SevenNet-l3i5 (machine-learned potential) predicts that rubidium tellurite (space group C2/m) has a formation energy of -1.50 eV/atom. PBE gives Co3Cu2 (space group P3m1) (+2% (0001) biaxial strain, out-of-plane dimension fixed) a mean distance to the nearest neighbour of 2.502 Å, a shortest distance from Cu to its first shell of neighbours of 2.555 Å and a longest distance from Cu to its first shell of neighbours of 2.606 Å. LDA gives Mn3CoN (space group R3m) a magnetic moment of 0.00 μB/atom. PBE gives Pd3AuBiSn (space group P3m1) a density of 12.32 g/cm³, a mean distance to the nearest neighbour of 2.810 Å, a lattice constant a of 4.666 Å and a mean distance from the Bi site to its 11 nearest neighbours of 3.026 Å. When CuGaSe2 (chalcopyrite, I-42d) is measured, the density is 5.56 g/cm³. PBEsol gives copper gallium selenide (space group P4/mmm) a density of 6.785 g/cm³, a mean distance to the nearest neighbour of 2.589 Å, a lattice constant a of 3.710 Å, a lattice constant c of 5.177 Å and a shortest distance from Cu to another atom of 2.589 Å. PBEsol predicts that NiCu2Al3 (space group Fmm2) has a volume of 14.0 Å³/atom. LDA gives Ge5Si3 (space group Cm) (uniaxial [010] strain of -3%) a computed band gap of 0.00 eV. In the lab, Zr3GeO8 (I-42m) shows a volume of 10.91 Å³/atom (diffraction). rigid-ion Morse (force field) predicts that Zr3GeO8 (space group I-42m) has a volume of 11.1 Å³/atom.